According to r2SCAN, Ag1 Au1 Br4 Cu4 I4 in Imm2 has a density of 5.559 g/cm3, a mean nearest-neighbor separation of 2.511 Å, a lattice parameter along the a axis of 8.074 Å, a b-axis lattice constant of 8.300 Å, a cell length c of 12.36 Å and an average distance d_avg from Ag to the 4 nearest atoms of 2.717 Å.
At the PBEsol level, As3 Ba2 Li4 P1 in Amm2 shows a density of 4.396 g/cm3, a mean nearest-neighbor separation of 2.705 Å, a lattice parameter along the a axis of 6.348 Å, a b-axis lattice constant of 6.344 Å, a cell length c of 10.47 Å and an average distance d_avg from As to the 5 nearest atoms of 2.617 Å.
At the HSE06 level, Ca2 Mn3 O8 in C2/m (remark: not the ground state) shows a density of 4.169 g/cm3, a mean nearest-neighbor separation of 1.931 Å, a lattice parameter along the a axis of 11.02 Å, a b-axis lattice constant of 5.812 Å, a cell length c of 4.925 Å and a conventional unit-cell parameter β of 109.6 °. As measured, Ca2 Mn3 O8 (C2/m) has a = 11.023, b = 5.846, c = 4.943 Å (300 K, neutron powder diffraction, on the paper's own axes).
According to rVV10, Au2Cl3F in C2 has a density of 6.228 g/cm3, a mean nearest-neighbor separation of 2.292 Å, an average distance d_avg from F to the 2 nearest atoms of 2.140 Å and an average distance d_avg from Cl to the 2 nearest atoms of 2.445 Å.
According to HSE06, Cd2 Cu4 Ge2 S1 Se1 Te6 in Cm has a density of 5.787 g/cm3, a mean nearest-neighbor separation of 2.484 Å, a lattice parameter along the a axis of 11.72 Å, a b-axis lattice constant of 8.605 Å, a cell length c of 8.545 Å and a conventional unit-cell parameter β of 90.99 °.
According to HSE06, Br1 Cl5 K2 Ti1 in I4mm has a density of 2.508 g/cm3, a mean nearest-neighbor separation of 2.619 Å, a lattice parameter along the a axis of 7.061 Å, a cell length c of 10.18 Å and an average distance d_avg from K to the 12 nearest atoms of 3.557 Å.
According to r2SCAN, Ir2 Rh1 V1 Y2 in C2/m has a density of 11.18 g/cm3, a mean nearest-neighbor separation of 2.670 Å, a lattice parameter along the a axis of 8.514 Å, a b-axis lattice constant of 5.585 Å, a cell length c of 5.111 Å and a conventional unit-cell parameter β of 118.9 °.
According to PBEsol, Ti2SiO6 in Cc has a density of 2.407 g/cm3, a mean nearest-neighbor separation of 1.707 Å, a lattice parameter along the a axis of 15.29 Å, a b-axis lattice constant of 5.275 Å, a cell length c of 9.763 Å and a conventional unit-cell parameter β of 129.6 °.